Simulation summary

Crystal & Space group & System & lab value & Method & Remark & Result \\
\hline
MnFeZn$_{4}$ & P4/mmm & ε_[100] = +0.8%, uniaxial & - & DFT-PBEsol & without LO-TO splitting & highest Γ-point phonon frequency 252 cm^-1 \\
lithium aluminum disulfide & P-4m2 & - & - & DFT-PBEsol & - & static dielectric constant κ 6.9 \\
GaAl$_{5}$P$_{5}$As & Cm & - & - & DFT (r2SCAN) & - & computed min. direct gap 2.167 eV \\
Mg$_{2}$Zn$_{4}$Se$_{5}$Te & P3 & - & - & r²SCAN+SOC & - & CBM effective mass 0.15 m₀ \\
Pd$_{2}$Tl$_{3}$ & P-3m1 & - & - & DFT (r2SCAN) & - & softest optical mode frequency at q = 0 (negative if unstable) 57.30 cm^-1 \\
PbNbNO$_{2}$ & I4cm & - & - & RPA@r²SCAN & - & ΔE$_{f}$ -1.58 eV atom⁻¹ \\
aluminum sulfide & Cc & - & - & DFT (r2SCAN) & - & static dielectric constant κ 7.8 \\
SrMgAgSn$_{2}$ & I-4m2 & ε_[001] = -3%, uniaxial & - & hybrid DFT (HSE06) & - & computed energy band gap 0.00 eV \\
HgPbSe$_{2}$ & P-4m2 & +3% (110) biaxial strain, out-of-plane dimension fixed & - & DFT-PBEsol & doubtful: the gap is so narrow that the bands may be crossed or inverted & computed min. direct gap 0.678 eV \\
K$_{2}$HOCl & P2$_{1}$/m & ε_[001] = -1%, uniaxial & - & DFT (r2SCAN) & - & lattice parameter a 6.397 Å; b lattice parameter 4.223 Å; c-axis lattice parameter 8.081 Å; mass per unit volume 2.081 g/cm^3; mean nearest-neighbor separation 2.025 Å; shortest bond length from Cl to its first coordination sphere 2.919 Å \\
rock-salt SnTe & Fm-3m & +3% uniaxial strain along [110] & unstrained SnTe (Fm-3m): volume = 31.45 Å³/atom (diffraction) & BEEF-vdW & - & atomic volume 34.5 A^3/atom \\
Mg6ZnSe3Te4 & R3m & - & - & PET-MAD-S 1.6 (machine-learned potential) & - & atomic volume 29.7 A^3/atom \\